Simulation summary

According to MACE-MPA-0 (machine-learned potential), La2RuAlO6 in #123 has an average volume per atom of 11.9 Å3/atom.
At the r²SCAN level, cubic K3Bi (uniaxial strain ε = +2% along [110]) shows an average volume per atom of 40.2 Å3/atom. In the lab, unstrained K3Bi (P63/mmc) shows a volume of 45.17 Å³/atom (diffraction).
At the SevenNet-l3i5 (machine-learned potential) level, Fe2AlB2 in Cmmm shows an average volume per atom of 9.2 Å3/atom. In the lab, it shows a volume of 9.28 Å³/atom (diffraction).
At the optB88-vdW level, pre-perovskite PbTiO3 in I4/m (+1% uniaxial strain along [110]) shows an average volume per atom of 15.2 Å3/atom. As measured, unstrained PbTiO3 (I4/m) has a volume of 14.65 Å³/atom (293 K, diffraction).
According to LDA, YOCl in P4/nmm has an average volume per atom of 15.8 Å3/atom. In experiments on it, the volume is 16.75 Å³/atom (diffraction).
At the MEAM (force field) level, CoCu in #156 (biaxially strained by -0.75% in the (0001) plane) shows an average volume per atom of 11.4 Å3/atom.
According to PBE, SnGe2O6 in P1 (P1 order with 67% unlike pairs) has an average volume per atom of 15.6 Å3/atom.
At the PBE level, RuNiCu in #107 (uniaxial strain ε = +1.5% along [100]) shows an average volume per atom of 12.4 Å3/atom.
At the PBEsol level, ZrTa2C3 in #12 shows an average volume per atom of 11.5 Å3/atom.
At the PBE level, tetragonal WSi2 in #139 (biaxially strained by -2.4% in the (001) plane) shows an average volume per atom of 13.1 Å3/atom. In the lab, unstrained WSi2 (I4/mmm) shows a volume of 13.48 Å³/atom (diffraction).
At the LDA level, Na2TlAlCl6 in #123 shows an average volume per atom of 28.6 Å3/atom.
According to PBE, Sn2SeTe in #166 (uniaxial strain ε = +3% along [1-100]) has an average volume per atom of 30.6 Å3/atom.
According to PBEsol, NaNiO2 in #14 (biaxially strained by +1% in the (001) plane) has an average volume per atom of 9.9 Å3/atom. Measurements on unstrained NaNiO2 (C2/m) find a volume of 9.98 Å³/atom (diffraction).
According to r²SCAN, Sn2Ge3Si3 in Cm (+0.8% uniaxial strain along [001]) has an average volume per atom of 24.6 Å3/atom.
At the MACE-MPA-0 (machine-learned potential) level, MoN in #189 shows an average volume per atom of 10.9 Å3/atom. As measured, MoN (P63mc) has a volume of 10.01 Å³/atom (diffraction).
According to r²SCAN, AlWMo2 in #10 (biaxially strained by -1.6% in the (100) plane) has an average volume per atom of 15.2 Å3/atom.
According to PBE, α-Ti in P63/mmc (+1% biaxial strain in the (0001) plane) has an average volume per atom of 17.6 Å3/atom. Experiment gives unstrained Ti (P63/mmc) a volume of 17.64 Å³/atom (diffraction).
At the MACE-MPA-0 (machine-learned potential) level, NaLaHf2O6 in #38 shows an average volume per atom of 13.9 Å3/atom.
At the PBEsol level, Nb2As3 in C2/m shows an average volume per atom of 18.6 Å3/atom.
At the EAM (force field) level, Fe2CoAu in P4/mmm (-4.5% biaxial strain in the (110) plane) shows an average volume per atom of 11.8 Å3/atom.
At the SevenNet-l3i5 (machine-learned potential) level, BaAl2HfO6 in #155 (external pressure of 4 GPa) shows an average volume per atom of 10.8 Å3/atom.
According to PBE, Be3La2P4 in #187 (biaxially strained by -0.75% in the (0001) plane) has an average volume per atom of 22.1 Å3/atom.
According to GFN1-xTB (tight binding), In5AlN6 in #146 has an average volume per atom of 16.5 Å3/atom.
According to PET-OMat-S (machine-learned potential), FeCo2Si6 in #164 (uniaxial strain ε = -2% along [0001]) has an average volume per atom of 12.8 Å3/atom.
At the PBE level, MgHo4Co in #216 shows an average volume per atom of 25.5 Å3/atom.
At the PBE level, Cu2FeSn in #38 (external pressure of 2 GPa) shows an average volume per atom of 14.1 Å3/atom.
At the PBEsol level, L10 NiCu (uniaxial strain ε = -0.5% along [110]) shows an average volume per atom of 10.8 Å3/atom.
At the BLYP level, Ti3MoSi8 in #38 shows an average volume per atom of 15.3 Å3/atom.
According to PET-OMAD-S+D3(BJ) (machine-learned potential), Na3VAs2Cl2 in #42 (external pressure of 0.5 GPa) has an average volume per atom of 21.5 Å3/atom.
At the revTPSS level, Ni2InBi in #31 (biaxially strained by +4.5% in the (010) plane) shows an average volume per atom of 17.3 Å3/atom.
According to MACE-MPA-0 (machine-learned potential), vacancy-ordered double perovskite Cs2SnI6 (biaxially strained by +0.5% in the (110) plane) has an average volume per atom of 48.5 Å3/atom. When unstrained Cs2SnI6 (Fm-3m) is measured, the volume is 43.67 Å³/atom (293 K, diffraction).
According to vdW-DF-C09, rock-salt CsCl in Fm-3m has an average volume per atom of 40.0 Å3/atom. In experiments on it, the volume is 43.24 Å³/atom (diffraction).